## Mn3ZnC (Pm-3m, #221)
DFT (r2SCAN) results
near-Fermi-level density of states (DOS, window half-width ≈ 0.4 eV): 0.630 states/eV per atom
spin polarization near EF: -10.68 %
largest atomic spin magnetic moment: 2.736 μB
measured: ordered moment = 1.3 μB (powder, for Mn, 295 K, neutron diffraction)

## Sc2Pd2Ag (P4/mbm), (100) surface, 3.7 Å film
HISS results
remark: doubtful
near-Fermi-level density of states (DOS, window half-width ≈ 0.2 eV): 0.659 states/eV per atom

## SrO2 (Cmcm, #63), Ce-for-Sr substitution, 1 out of 12
DFT (r2SCAN) results
M_tot per cell: 2 μB
largest atomic spin magnetic moment: 0.710 μB

## TbHg (Pm-3m, #221)
DFT (r2SCAN) results
total magnetic moment per atom: 3.1 μ_B/atom

## beta-FeB (Pnma), (001) surface, 4.0 Å film
DFT (PBEsol) results
surface energy γ: 3.2 J/m^2

## AgCu (P4/mmm, #123)
SevenNet-l3i5 (machine-learned potential) results
remark: without LO-TO splitting
highest phonon wavenumber at q = 0 (without LO–TO splitting): 231 cm⁻¹

## YScIn2N4 (I4/mmm, #139), neutral N vacancy defect (next to 4 In, 1 Sc and 1 Y), 32-atom supercell, referenced to the pure elements
hybrid DFT (HSE06) results
remark: doubtful: it includes the strain energy of another functional's geometry
formation energy: 2.0 eV

## MgAs4 (P21/c)
hybrid DFT (HSE06) results
density: 4.624 g/cm^3
mean nearest-neighbor separation: 2.474 Å
a-axis lattice constant: 5.368 Å
unit-cell edge length b: 5.455 Å
c: 8.032 Å
conventional unit cell angle β: 98.37 °
measured: MgAs4 (P41212): density = 4.62 g/cm³

## La3YSn4 (Cm, #8)
DFT (PBEsol) results
average volume per atom: 30 Å^3/atom

## Y4HfN5(110) (I4/m, #87), d_slab = 5.3 Å
hybrid DFT (HSE06) results
near-Fermi-level density of states (DOS, window half-width ≈ 0.2 eV): 0.230 states/eV per atom

## CoNi2Se4(010) (C2/m, #12), d_slab = 5.4 Å
hybrid DFT (HSE06) results
remark: doubtful: it includes the strain energy of another functional's geometry
surface energy γ: 0.4 J/m^2

## CaScTaIr2 (I-4m2)
PET-MAD-S 1.6 (machine-learned potential) results
G_Hill: 31.51 GPa
polycrystalline Young's modulus (Hill): 86.72 GPa
elastic tensor component C11: 158.8 GPa
elastic tensor component C12: 86.61 GPa
elastic tensor component C13: 94.69 GPa
elastic tensor component C33: 185.6 GPa